1. MoNAs (Cmc2₁, No. 36): DFT (PBEsol) (remark: without LO-TO splitting) highest Γ-point phonon frequency 627 cm^-1
2. Ta2Se (P4/nmm), +1.6% uniaxial strain along [100]: rVV10 cell volume per atom 19.9 Å^3/atom [experiment: unstrained Ta2Se (P4/nmm): volume 18.67 Å³/atom (diffraction)]
3. YHBrI (P6₃mc, No. 186), P = 2 GPa: DD-PBE0 computed band gap Eg 4.32 eV
4. Sc3Au2Sn3 (P-62m): DFT (PBEsol) elastic stiffness constant C33 115.1 GPa, elastic stiffness constant C44 60.31 GPa, ν_VRH 0.279, speed of sound (longitudinal, polycrystalline) 4.187 km s⁻¹, polycrystalline transverse sound velocity 2.317 km s⁻¹, θD from the mean sound velocity 279.8 K
5. Mg₂HgZn₅Se₈ (P3m1, No. 156), ε = +3% along [112̄0], all other strain components zero: hybrid DFT (HSE06) computed Eg (direct) 1.412 eV, strain-induced change in total energy 5.885 meV atom⁻¹, uniaxial stress σ (positive in tension) 2.485 GPa
6. BaNiGe (P4/nmm, No. 129): DFT (r2SCAN) (remark: doubtful: two programs disagree under PBEsol) product of resistivity and electron mean free path along the c direction 59.90 10⁻¹⁶ Ω m²
7. LaYP2 (P4/mmm): vdW-DF-C09 density of states within about 0.4 eV of the Fermi energy 0.156 states/eV per atom
8. Ta₃Mo₃Pt₂ (R32, No. 155): DFT (r2SCAN) cell volume per atom 16.4 Å^3/atom
9. CaLaRh2 (P4/mmm): hybrid DFT (HSE06) (remark: doubtful: it includes the strain energy of another functional's geometry) formation energy per atom -0.62 eV per atom
10. AgIn (C2/m, No. 12): DFT (PBEsol) density of states within about 0.2 eV of the Fermi energy 0.318 states/eV per atom, mean Fermi velocity ⟨vF⟩ 12.12 10⁵ m/s
11. Gd₃AlC (Pm3̄m, No. 221): DFT (r2SCAN) lowest q = 0 optical phonon frequency ν_opt (minus sign if imaginary) 65.28 cm^-1
12. Pt₃Ni₂Cu (P4/mmm, No. 123): MS0 (remark: doubtful) cell volume per atom 12.9 Å^3/atom
13. Ba₄SbAs (P4/mmm, No. 123): DFT (PBEsol) resistivity ρ at 300 K 66.7 micro-ohm cm
14. Li₅Br₄F (R3̄m, No. 166): DFT (PBEsol) (remark: doubtful: the cell is unstable against strain in DFT) bulk elastic modulus 33 GPa
15. NbMoAs₂ (P3m1, No. 156): DFT (r2SCAN) formation energy per atom -0.49 eV per atom
16. AlPO₄ (aluminium orthophosphate) (P2₁, No. 4), biaxially strained by -2.4% in the (001) plane: DFT (r2SCAN) lowest q = 0 optical phonon frequency ν_opt (minus sign if imaginary) 49.28 cm^-1